- KInGa₂ (Fm-3m): PBEsol (remark: doubtful) density of states within about 0.4 eV of the Fermi energy 0.312 states/eV per atom
- Cd2V2O7 (C2/m): PBE0 computed lowest direct bandgap 4.932 eV
- Sn₃C₂Ge (P3m1), (11-20) face, 7.6-Å-thick slab: PET-OMAD-S (machine-learned potential) surface energy γ 0.93 J/m2
- TiVO4 (Cmmm), (010) surface, 6.5 Å film: BLYP EA 4.81 eV
- Ni₂GeSi (P2₁/m): PET-OMat-S (machine-learned potential) cell volume per atom 12.9 Å3/atom
- diamond-cubic Ge (Fd-3m): AM05 density of states within about 0.4 eV of the Fermi energy 0.037 states/eV per atom, modulus of rigidity (Hill average) 46.89 GPa, Hill-averaged Young's modulus 113.6 GPa, elastic stiffness constant C11 112.2 GPa, elastic stiffness constant C12 42.31 GPa, elastic stiffness constant C44 57.10 GPa [measured: shear modulus = 54.5 GPa (isotropic aggregate from single-crystal elastic constants), Young's modulus = 131.6 GPa (isotropic aggregate from single-crystal elastic constants), C11 = 126 GPa (diamond, 300 K), C12 = 48.2 GPa (single crystal), C44 = 67.3 GPa (diamond structure, elastic wave velocity)]
- SnS2 (I-42d): PBE lattice parameter a 6.139 Å, unit-cell parameter c 9.852 Å
- zinc-blende BP (F-43m), (110) surface, 9.6 Å film: HSE06 E_vac − E_VBM 6.05 eV
- W3MoS5TeSe2 (Pm): GLLB-SC directionally averaged hole effective mass (harmonic mean) 0.956 mₑ
- Ca₂SeTe (R-3m), (11-20) face, 6.5-Å-thick slab: HSE06 EA 2.70 eV
- pyrite-type RuS₂, neutral S vacancy defect, 24-atom host supercell: PBEsol computed largest eigenvalue gap in the neighborhood of the Fermi level 0.269 eV, computed highest occupied to lowest unoccupied eigenvalue gap 0.269 eV [measured: undoped RuS2 (laurite, Pa-3): band gap = 1.4 eV (approximate value)]
- BiSb3Se4Te2 (Pm), sheet, 1 layer: PET-MAD-S 1.6+D3(BJ) (machine-learned potential) cleavage energy 0.35 J/m2
- Sn₄SO₃, 2D form: HSE06 (remark: doubtful) E_vac − E_VBM 5.66 eV
- LaCuOTe (P4/nmm), (100) face, 8.4-Å-thick slab: PBE surface energy γ 0.54 J/m2
- α-GeTe (R3m), (11-20) face, 12.7-Å-thick slab: HSE06@PBE computed bandgap 1.03 eV [measured: bulk GeTe (R3m): optical gap = 0.5 eV]
- 4H-SiC, (10-10) face, 5.3 Å layer with hydrogen surface passivation: PBE+D4 EA 1.71 eV
- hexagonal ZnTe (P6₃mc), (11-20) face, 10.7-Å-thick slab: AM05 surface energy γ 0.27 J/m2 [measured: ZnTe (F-43m): surface energy = 0.56 J/m² ((110) face, fracture energy, fracture experiments)]
- GeSi₃O₈ (C2), neutral Si vacancy defect (site 2 of 2), vs. pure elements, 24 atoms/cell: PBEsol defect formation energy 15.39 eV
- zinc-blende GaP (F-43m), (110) surface, 5.8 Å film: r²SCAN EA 4.93 eV [measured: electron affinity = 3.74 eV ((110) face, photoemission ionisation energy less the band gap)]
- BiSbTe₃ (C2/m), 2D form, 1 monolayer: PBE+D3(BJ) EA 4.21 eV
- Ba₂TiZrO₆ (P4/mmm): MACE-MPA-0 (machine-learned potential) cell volume per atom 14.2 Å3/atom
- w-AlN, (10-10) face, 10.8-Å-thick slab: PBE+rVV10L computed bandgap 2.54 eV [measured: bulk AlN (2H, P63mc): band gap = 6.2 eV (300 K)]
- K₄Ta₂Sb₂O₁₁N (P4mm), middle pair: B3LYP computed highest occupied to lowest unoccupied eigenvalue gap 1.948 eV, total spin magnetic moment of the cell 2 μB, largest single-site spin moment (m_max) 1.323 μB
- Ta₅NbW₆ (Cm): PET-OMat-S (machine-learned potential) ΔEf -0.06 eV per atom